compound & space group & system & method & result & experiment \\
\hline
trigonal SnSi$_5$ & #164 & - & r²SCAN & atomic volume 22.4 Å³ per atom & - \\
tetragonal Na$_4$Li$_8$Sn$_3$Sb & #139 & - & r2SCAN, for the best-conducting or the mean polarisation & E$_{pl}$ of the lowest plasmon mode (best-conducting or average polarization) 1.77 eV & - \\
SeO2 & P42/mbc & window: 120 400 & r²SCAN & position of the strongest Raman peak between 120 and 400 cm⁻¹ 246 cm^-1; differential Raman cross-section per unit volume of the most intense peak between 120 and 400 cm⁻¹ 456.1 10⁻⁹ per cm and steradian; differential Raman cross-section per unit volume summed over all non-LO lines between 120 and 400 cm⁻¹ 1164.9 10⁻⁹ per cm and steradian; fraction of the full spectrum's integrated Raman intensity due to the strongest line from 120 to 400 cm⁻¹ 16 %; highest Γ-point phonon frequency without LO–TO splitting 944 cm^-1 & - \\
diindium pentatelluride(I) & - & - & r2SCAN+rVV10 & ΔE$_f$ -0.31 eV/atom & In2Te5 (phase not stated): formation enthalpy -175.3 kJ/mol (298.15 K) \\
Fe3RuS8 & R-3 & - & r2SCAN+rVV10 & ΔE$_f$ -0.59 eV/atom & - \\
trigonal ZnTiN$_2$ (zinc titanium nitride) & #156 & - & r²SCAN & net magnetic moment μ 0.00 μB per atom & - \\
hexagonal Mg$_4$P$_6$N$_{12}$Te & #186 & - & fully quasi-harmonic phonons in HSE06 (with r2SCAN's k-mesh correction) & mean linear thermal expansivity at T = 300 K from fully quasi-harmonic HSE06 phonons 1.5 ppm/K & - \\
cubic Ra$_2$AuAs & #225 & - & r2SCAN+rVV10 & density 8.98 g cm⁻³; cohesive energy of the solid 3.57 eV/atom & - \\
orthorhombic Ta$_3$B$_4$ & #71 & - & r²SCAN & calculated energy gap 0.00 eV & - \\
tetragonal Ag$_6$Sn$_9$GeP$_{12}$ & #82 & - & r2SCANh & calculated E$_g$ (direct) 0.99 eV; density 5.62 g cm⁻³; decomposition energy (negative if stable) 20 meV per atom & - \\
InSbSe & P2/m & wavelength: 980, thickness: 1000, diameter: 20, bias: 1, gap: HSE06, bands: hse06 & HSE06, with r2SCAN's spin-orbit correction & calculated energy gap of the photodiode's absorbing layer 0.43 eV & - \\
monoclinic Li$_2$Ba$_4$SrGa$_2$P$_4$H$_2$S$_2$ & #7 & (201) facet & r²SCAN & specific surface energy 0.39 J/m^2 & - \\
α-VO(SO4) & P4/n & - & r2SCAN+U & bulk modulus B 51 GPa & - \\
orthorhombic CsAg$_2$TaTe$_3$Se & #40 & - & GGA-PBEsol & density 6.12 g cm⁻³; decomposition energy (negative if stable) 51 meV per atom & - \\
orthorhombic CaYFeO$_4$ & #36 & (100) facet & r2SCAN+U & E$_{vac}$ − E$_{VBM}$ 5.68 eV & - \\
orthorhombic MnAlAsSe & #25 & temperature: 300 & Boltzmann equation in r2SCAN & r2SCAN average phonon linewidth-to-frequency ratio at 300 K 1.0 %; wave-like tunneling fraction of the lattice thermal conductivity at 300 K from the Boltzmann transport equation with r2SCAN 2.25 % & - \\
LaBi2 & Cmce & - & r2SCAN+rVV10 & ΔE$_f$ -0.88 eV/atom & - \\
monoclinic HfTi$_2$GeO$_8$ & #5 & - & r2SCAN, of the electrons alone, at long wavelengths & Δn 0.227; refractive index 2.352 & - \\
monoclinic CuCoO$_2$ & #12 & - & r2SCAN+U & ΔE$_f$ -1.01 eV/atom & - \\
Heusler ScCo$_2$Sn & - & - & r²SCAN & atomic volume 15.0 Å³ per atom & volume 14.81 Å³/atom (diffraction) \\
rhombohedral SnGe$_3$Se$_4$ & #160 & temperature: 900, bands: hse06, carriers: electrons, doping: 19 & strained cells' stresses (r2SCAN+rVV10) & AMSET input longitudinal modulus 69 GPa & - \\
tetragonal HfTa$_2$Nb$_4$ & #139 & - & linear response in r2SCAN & λ 1.73 & - \\
trigonal LiLuZnP$_2$ & #156 & - & HSE06 & net magnetic moment μ 0.00 μB per atom & - \\
orthorhombic LiRhTiO$_4$ & #74 & - & HSE06 with spin-orbit coupling where it matters, averaged at 300 K, over all directions & ⟨m$_h$*⟩ (HSE06) 1.86 m₀ & - \\